First-principles data

Mn3 Pt2 W3 [P-6m2, no. 187], +3% biaxial strain in the (11-20) plane by PBEsol -> unit-cell parameter a 5.562 Å, unit cell dimension c 4.364 Å, volumetric mass density 16.15 g/cc, ⟨d_NN⟩ 2.564 Å, shortest Mn–neighbor distance in the first coordination shell 2.451 Å, longest center-to-vertex distance in the Mn coordination polyhedron 3.078 Å
Al1 Ga1 O6 Sc2 [R3, no. 146] by MS2 -> CBM effective mass 2.43 mₑ
beta-Si3N4 [P63/m, no. 176], -0.5% biaxial strain in the (0001) plane by GFN1-xTB (tight binding) -> mean atomic volume 11.2 A^3/atom [lab value: unstrained Si3N4 (P63/m): volume = 10.39 Å³/atom (200 K, diffraction)]
3C-SiC [F-43m], at 2.5 GPa by PET-MAD-S 1.6 (machine-learned potential) -> mean atomic volume 10.2 A^3/atom [lab value: SiC (F-43m) at ambient pressure: volume = 10.35 Å³/atom (diffraction)]
Cd1 Cu2 Ge1 O4 [P-3m1, no. 164] by MACE-MPA-0 (machine-learned potential) -> mean atomic volume 13.5 A^3/atom
Cl1 O4 Sb1 Y4 [C2/m, no. 12] by SevenNet-l3i5 (machine-learned potential) (remark: without LO-TO splitting) -> ω_max(Γ) 494 cm-1
HfMoN2 [P-3m1], +2% biaxial strain in the (11-20) plane, other dimensions held by PBE (remark: doubtful) -> ⟨v_F⟩ 3.263 10⁵ m/s
O6 Ru1 Sn1 Sr2 [I4/m, no. 87] by r2SCAN (remark: not the ground state; doubtful: it includes the strain energy of another functional's geometry) -> ΔE_f -2.26 eV atom⁻¹
Si5GeN8 [Cc], -1% biaxial strain in the (001) plane by GFN1-xTB (tight binding) -> hole conductivity effective mass (directional harmonic mean) 2.447 mₑ, E_strain 2.377 meV/atom, avg. in-plane stress (+ = tension) -3.314 GPa
4H-Si by SevenNet-0 (machine-learned potential) -> mean atomic volume 20.4 A^3/atom [lab value: Si (Fd-3m): volume = 20.02 Å³/atom (diffraction)]
C1 Ge2 O6 [C2, no. 5] by PBEsol -> volumetric mass density 4.195 g/cc, ⟨d_NN⟩ 1.548 Å, unit-cell parameter a 7.689 Å, b lattice parameter 4.943 Å, unit cell dimension c 5.277 Å, cell angle beta (conventional cell) 90.31 °
Al1 Ga3 P4 [Cm, no. 8], +1.5% biaxial strain in the (001) plane by MS2 -> CBM effective mass 0.27 mₑ